Simulation summary

PBE0 predicts that CsCl-type CoAl has a formation energy of -0.5 eV/atom. As measured, it has a formation enthalpy of -26.4 kcal/mol (CsCl type). GGA-PBE gives YSi2 (P6/mmm) a formation energy of -0.5 eV/atom. r2SCAN+D3 gives lillianite (Pb3Bi2S6) a formation energy of -0.6 eV/atom. OFR2 predicts that anti-ReO3 Cu3N has a formation energy of 0.2 eV/atom. In experiments on it, the formation enthalpy is 17.8 kcal/mol (298 K). r2SCAN+D4 gives α-As2Te3 (C2/m) a formation energy of 0.0 eV/atom. Experimentally, it has a formation enthalpy of -9 kcal/mol, or -0.078 eV/atom (298 K). r2SCAN+D3 predicts that CuP2 (P21/c) has a formation energy of -0.2 eV/atom. Experiment gives CuP2 (P21/c) a formation enthalpy of -29 kcal/mol (298 K). PET-OMATPES (a learned potential that was trained on r2SCAN), at its own relaxed structure and not DFT's gives Heusler Ni2HfAl (Fm-3m, No. 225) a formation energy of -0.6 eV/atom. When it is measured, the formation enthalpy is -232.8 kJ/mol (high-temperature direct synthesis calorimetry). rev-vdW-DF2 predicts that L21 Co2TiAl has a formation energy of -0.6 eV/atom. As measured, it has a formation enthalpy of -220 kJ/mol (powder, 298 K, high-temperature direct synthesis calorimetry).